{"formula": "WMoAl10", "sg": "P312", "case": "-2% biaxial strain in the (10-10) plane", "xc": "EAM (force field)", "volume per atom [Å³ per atom]": 16.7}
{"formula": "molybdenum monoarsenide", "sg": "I4₁md, tetragonal", "case": "under biaxial strain of +0.5% in the (001) plane", "xc": "GGA-PBEsol", "calculated electronic band gap [eV]": 0.00}
{"formula": "RhIr₃O₈", "sg": "Cmmm, orthorhombic", "xc": "MACE-MPA-0 (machine-learned potential)", "lowest optical phonon frequency at Γ (imaginary shown as negative) [cm⁻¹]": 122.6}
{"formula": "ordered PbS₀.₅Se₀.₅", "case": "2D sheet", "xc": "HSE", "calculated E_g^dir [eV]": 1.808}
{"formula": "CaMgMn₂Bi₄", "sg": "Pmm2, orthorhombic", "case": "4 GPa", "xc": "DFT-LDA", "remark": "doubtful: the cell isn't fully relaxed", "calculated electronic band gap [eV]": 0.00}
{"formula": "ordered Cs₀.₅K₀.₅PbI₃", "sg": "P4/mmm, tetragonal", "xc": "GGA-PBEsol", "remark": "without LO-TO splitting", "highest phonon wavenumber at q = 0 (without LO–TO splitting) [cm⁻¹]": 120}
{"formula": "ordered Mg₀.₅Zn₀.₅Se", "sg": "P3m1, trigonal", "xc": "SevenNet-l3i5+D3(BJ) (machine-learned potential)", "polycrystalline shear modulus in the Voigt-Reuss-Hill approximation [GPa]": 15.03, "modulus of elasticity (Hill average) [GPa]": 41.23, "second-order elastic constant C11 [GPa]": 73.41, "second-order elastic constant C12 [GPa]": 44.87, "second-order elastic constant C13 [GPa]": 38.16, "second-order elastic constant C33 [GPa]": 94.98}
{"formula": "CsCl-type MgSc", "xc": "DFT-LDA", "mean density of states in a window of roughly ±0.4 eV centred on E_F [states/eV per atom]": 1.125}
{"formula": "ordered W₀.₅Mo₀.₅Te₂", "sg": "Pm, monoclinic", "case": "under biaxial strain of +3% in the (001) plane", "xc": "DFT-LDA", "mean density of states in a window of roughly ±0.4 eV centred on E_F [states/eV per atom]": 0.375}
{"formula": "LuAgPF", "sg": "R3m, rhombohedral", "case": "4 GPa", "xc": "vdW-DF-cx", "calculated electronic band gap [eV]": 0.43}
{"formula": "Ga2SeS", "sg": "P-3m1", "xc": "PET-MAD-S 1.6+D3(BJ) (machine-learned potential)", "volume per atom [Å³ per atom]": 22.9}
{"formula": "Sc3Fe4Si4", "sg": "Immm", "xc": "GGA-PBE", "largest local magnetic moment (spin contribution) [μB]": 1.620}
{"formula": "ScTaFeCo", "sg": "P4mm, tetragonal", "xc": "r²SCAN", "magnetization M [μ_B/atom]": 0.28}
{"formula": "WSSe", "sg": "Cm, monoclinic", "case": "uniaxial ε_[010] = +3%, ε_⊥ = 0", "xc": "GLLB-SC", "calculated E_g^dir [eV]": 1.782, "experiment": "WSSe (alloy, P63/mmc): optical gap 1.77 eV (1 layer, micro-photoluminescence peak)"}
{"formula": "Mn₂SiWO₇", "sg": "Cm, monoclinic", "xc": "GGA-PBEsol", "volume per atom [Å³ per atom]": 12.5}
{"formula": "In₂AlP₂As", "sg": "P3m1, trigonal", "case": "same cell size and shape as In₂GaP₂As", "xc": "MACE-MPA-0 (machine-learned potential)", "second-order elastic constant C44 [GPa]": 24.10, "Poisson's ratio (Voigt–Reuss–Hill average)": 0.311, "v_L (polycrystal) [km s⁻¹]": 5.012, "polycrystalline transverse sound velocity [km s⁻¹]": 2.623, "Debye temperature from elastic constants [K]": 295.9}
{"formula": "AuSe₂", "sg": "Pnnm, orthorhombic", "xc": "GGA-PBEsol", "remark": "doubtful: it relaxed to a cell whose proportions differ from the given one's by over 8%", "mean density of states in a window of roughly ±0.2 eV centred on E_F [states/eV per atom]": 0.470}
{"formula": "La₂MnAlO₆", "sg": "R3̄, rhombohedral", "xc": "GGA-PBE", "lattice parameter a [Å]": 5.520, "c [Å]": 13.33, "ρ [g cm⁻³]": 6.454, "average nearest-neighbor distance [Å]": 2.036}
{"formula": "gamma-TiCu", "case": "+0.75% axial strain in the [110] direction", "xc": "r²SCAN", "lattice parameter a [Å]": 3.117, "c [Å]": 5.848, "ρ [g cm⁻³]": 6.514, "average nearest-neighbor distance [Å]": 2.580, "shortest Ti–neighbor distance in the first coordination shell [Å]": 2.622, "longest Ti–X distance (X = first-shell neighbor) [Å]": 3.140, "experiment": "unstrained TiCu (amorphous): density 6.25 g/cm³; unstrained TiCu (γ, B11, P4/nmm): a = 3.11, c = 5.89 Å"}
{"formula": "zinc metasilicate", "sg": "Imm2, orthorhombic", "case": "-1% axial strain in the [010] direction", "xc": "GGA-PBE", "electron effective mass m* [m₀]": 0.32}
{"formula": "TlCl", "sg": "Cmcm", "xc": "SCAN", "total energy with respect to the CsCl structure type [meV/atom]": -4.44}
{"formula": "IrCoAl₂", "sg": "P4/mmm, tetragonal", "case": "+0.8% axial strain in the [100] direction", "xc": "GGA-PBE", "mean density of states in a window of roughly ±0.2 eV centred on E_F [states/eV per atom]": 0.270, "avg. Fermi velocity v_F [10⁵ m/s]": 4.584, "spin polarization ratio near the Fermi energy [%]": 25.18, "largest local magnetic moment (spin contribution) [μB]": 0.321}
{"formula": "zinc-blende ZnS", "sg": "F-43m", "xc": "Stillinger-Weber (force field)", "bulk modulus B [GPa]": 79, "experiment": "bulk modulus 77.1 GPa (sphalerite, 298 K, adiabatic, from single-crystal constants)"}
{"formula": "hcp cobalt metal", "sg": "P6₃/mmc, hexagonal", "case": "under biaxial strain of -1.6% in the (0001) plane", "xc": "PW91", "magnetization M [μ_B/atom]": 1.55, "experiment": "unstrained Co (P63/mmc): saturation moment per atom 1.7 μB (0 K)"}